With DFT-PBE, we obtain for Cr$_2$PtGe (P4/mmm) a formation enthalpy of -0.2 eV/atom. With r²SCAN+rVV10, we obtain for perovskite SrHfS$_3$ a crystal density of 5.23 g/cm^3 and an E$_{coh}$ of 5.68 eV/atom. With r²SCAN+D4, we obtain for O$_3$N$_2$H$_6$S$_4$ (P1) a crystal density of 1.69 g/cm^3. With DFT-r2SCAN, we obtain for Sr$_2$InTaO$_6$ (I4/m) a formation enthalpy of -3.0 eV/atom. With r²SCAN+rVV10, we obtain for LaO(O$_3$) (Pcca) a crystal density of 4.90 g/cm^3, an energy relative to the most stable decomposition products of 146 meV/atom and an E$_{coh}$ of 4.92 eV/atom. With DFT-PBE, we obtain for Li$_3$La$_3$Bi$_4$ (I$\bar{4}$3d) an atomic volume of 27 Å³/atom. Calculations on CrTaO$_4$ (I4$_1$md) with PBE+U yield a net magnetic moment μ of 0.5 μB/atom. With DFT-r2SCAN, we obtain for Rh3Be2Si (P-3m1) a formation enthalpy of -0.9 eV/atom. Calculations on K$_3$SeS$_2$ (P$\bar{6}$2m) with r²SCAN+rVV10 yield a net magnetic moment μ of 0.0 μB/atom. Calculations on CsSnAs (C2/m) with r²SCAN+rVV10 yield a formation enthalpy of -0.5 eV/atom. Calculations on Ba2AlSi3 (R32) with DFT-r2SCAN yield a crystal density of 4.01 g/cm^3, an energy relative to the most stable decomposition products of 68 meV/atom, an E$_{coh}$ of 4.01 eV/atom and a N(E$_F$) of 0.29 per eV per atom. Calculations on CsAu$_3$Se$_2$ (P$\bar{3}$m1) with DFT-PBE yield an atomic volume of 35 Å³/atom. In the lab, CsAu3Se2 (P-3m1) shows a volume of 29.64 Å³/atom (diffraction). Calculations on LiBa$_2$O$_2$Br (I4/mmm) with r²SCAN+rVV10 yield a formation enthalpy of -2.5 eV/atom. Calculations on Rb$_2$CuCoCl$_6$ (I4/mmm) with r²SCAN+rVV10 yield a crystal density of 3.61 g/cm^3, an energy relative to the most stable decomposition products of 12 meV/atom and an E$_{coh}$ of 3.38 eV/atom. With r²SCAN+U, we obtain for MnTeO4 (I-4) an atomic volume of 23 Å³/atom. Calculations on NaNiGe (I$\bar{4}$2m) with DFT-r2SCAN yield a net magnetic moment μ of 0.0 μB/atom. With DFT-PBE, we obtain for LaCl (Fm$\bar{3}$m) a net magnetic moment μ of 0.0 μB/atom. With DFT-HSE06, we obtain for CsRbSe (Pnma) a calculated bandgap of 3.0 eV. With DFT-r2SCAN, we obtain for Al$_2$SiCN$_2$ (P3m1) a calculated smallest direct gap of 3.01 eV. With DFT-r2SCAN, we obtain for Na$_9$Ba$_4$O (R3) a formation enthalpy of -0.4 eV/atom. With r²SCAN+U, we obtain for RbMn$_2$F$_6$ (R$\bar{3}$m) a formation enthalpy of -2.9 eV/atom. With HSE06+D3, we obtain for Tl$_7$O$_2$F$_3$ (R3m) a calculated smallest direct gap of 0.14 eV, a calculated E$_g$^SOC of 0.05 eV, a crystal density of 9.28 g/cm^3 and an energy relative to the most stable decomposition products of 125 meV/atom. Calculations on LiAc$_2$TaO$_6$ (R$\bar{3}$) with DFT-r2SCAN yield an atomic volume of 13 Å³/atom. Calculations on ordered Ba$_{0.2}$Sr$_{0.8}$S (P4/mmm) with r²SCANh yield a net magnetic moment μ of 0.0 μB/atom.